DFT results

Within DFT (PBEsol), nine-layer rhombohedral BaRuO3 (biaxially strained by -2% in the (0001) plane) is found to have a density of states within about 0.4 eV of the Fermi energy of 0.573 states/eV per atom, an energy difference ΔE with respect to the unstrained lattice of 8.646 meV/atom and a half-trace of the in-plane stress tensor (compression negative) of -5.021 GPa.
Ga3PAs2 (space group C2/m) (C2/m order with 56% unlike pairs) was studied in BEEF-vdW, where its V/N equals 19.1 A^3/atom.
Within hybrid DFT (HSE06), Ba4CrCuF12 (space group #12) is found to have a maximum spin magnetic moment on a single atom of 2.864 μB.
Fe6PtPd (space group #225) (+0.5% uniaxial strain parallel to [001]) was studied in MS2, where its density of states within about 0.2 eV of the Fermi energy equals 1.002 states/eV per atom, its degree of spin polarisation around EF equals -70.68 %, its maximum spin magnetic moment on a single atom equals 2.873 μB, its energy difference ΔE with respect to the unstrained lattice equals -0.107 meV/atom and its applied uniaxial stress (σ > 0 for tension) equals -1.083 GPa.
Within MACE-MPA-0 (machine-learned potential), HfTi2Cr2N5 (space group #160) (R3m configuration, 30% heteroatomic pairs) (remark: not the ground state) is found to have a polycrystalline shear modulus in the Voigt-Reuss-Hill approximation of 115.5 GPa, a modulus of elasticity (Hill average) of 297.5 GPa, a max. Γ phonon freq. (computed cell) of 540.1 cm-1, a total energy with respect to the R-3m-ordered phase of 3.823 meV/atom, a Poisson's ratio (Voigt–Reuss–Hill average) of 0.288 and a longitudinal wave velocity of the polycrystalline aggregate of 7.074 km/s.
Within r2SCAN+D3(BJ), C12H12N2Te2 (space group #2) (uniaxial [001] strain of +2.4%, laterally clamped) (remark: doubtful) is found to have a hole conductivity effective mass (directional harmonic mean) of 1.413 mₑ.
Within r2SCAN+rVV10, PdGeTe3 (space group C2/m) is found to have a median of the optical transition energies of 2.347 eV.
Within BEEF-vdW, Hf2TiSe6 (space group C2/m) (-0.5% uniaxial strain along [010]) is found to have a density of states within about 0.2 eV of the Fermi energy of 0.105 states/eV per atom.
CsCaSbCl6 (space group #149) (biaxially strained by -0.5% in the (0001) plane) was studied in optB88-vdW, where its energy difference ΔE with respect to the unstrained lattice equals 0.128 meV/atom and its half-trace of the in-plane stress tensor (compression negative) equals -0.115 GPa.
Within LDA (VWN), Mn3FePt2 (space group #123) is found to have a density of states within about 0.2 eV of the Fermi energy of 0.976 states/eV per atom, a degree of spin polarisation around EF of 41.67 % and a maximum spin magnetic moment on a single atom of 3.440 μB.
Within rVV10, C34H16 (space group #14) (biaxially strained by -0.75% in the (001) plane) is found to have a me* of 1.24 mₑ.
Experimentally, BaZrO3 (cubic perovskite, Pm-3m) has a band gap of 5.3 eV. BaZrO3 (space group #140) was studied in B3LYP, where its calculated energy band gap equals 5.21 eV.
Mn2Co3Ge (space group #194) was studied in HISS, where its density of states within about 0.4 eV of the Fermi energy equals 0.241 states/eV per atom, its degree of spin polarisation around EF equals -8.86 % and its maximum spin magnetic moment on a single atom equals 4.142 μB.
Be4CdSe5 (space group P3m1) was studied in SevenNet-0 (machine-learned potential), where its polycrystalline shear modulus in the Voigt-Reuss-Hill approximation equals 27.50 GPa, its modulus of elasticity (Hill average) equals 71.83 GPa, its elastic tensor component C11 equals 97.95 GPa, its elastic tensor component C12 equals 38.78 GPa, its elastic tensor component C13 equals 39.01 GPa and its elastic tensor component C33 equals 130.2 GPa.
Within vdW-DF2, TaWNb2Si4P4 (space group #107) is found to have a V/N of 16.2 A^3/atom.
As measured, CO2 (Pa-3) has a volume of 14.82 Å³/atom (150 K, diffraction). CO2 (space group Pnma) was studied in HSE06+D3, where its V/N equals 15.3 A^3/atom.
BaMgAg2As2O8 (space group #147) was studied in N12, where its elastic tensor component C33 equals 134.7 GPa, its elastic tensor component C44 equals 32.83 GPa, its Poisson's ratio (Voigt–Reuss–Hill average) equals 0.314, its longitudinal wave velocity of the polycrystalline aggregate equals 4.932 km/s, its vt (polycrystal) equals 2.568 km/s and its Debye temperature (elastic) equals 360.4 K.
Ca2LaIr (space group #63) was studied in DFT (PBEsol), where its density of states within about 0.2 eV of the Fermi energy equals 0.598 states/eV per atom.
FeCu3F7 (space group #65) was studied in DFT (r2SCAN) (remark: doubtful: the cells may be in different spin or electronic states, so their differences needn't come from the stated change), where its magnetic moment equals 0.55 μB per atom.
Pb3HgSnS5 (space group #160) was studied in AK13, where its me* equals 0.51 mₑ.
Mn4SnSe8 (space group #166) (non-spin-polarized) was studied in DFT (LDA), where its density of states within about 0.4 eV of the Fermi energy equals 1.571 states/eV per atom.
Within DFT (PBEsol), MgAg2TeSe4 (space group #74) (biaxially strained by +0.5% in the (010) plane) is found to have a V/N of 21.7 A^3/atom.
Li8Se3SO16 (space group P2) was studied in GW (G0W0 from r2SCAN), where its calculated energy band gap equals 7.47 eV.
Within GFN1-xTB (tight binding), NbW2S3Se3 (space group P3m1) (remark: doubtful: it relaxed to a cell whose proportions differ from the given one's by over 8%) is found to have a density of states within about 0.2 eV of the Fermi energy of 0.498 states/eV per atom.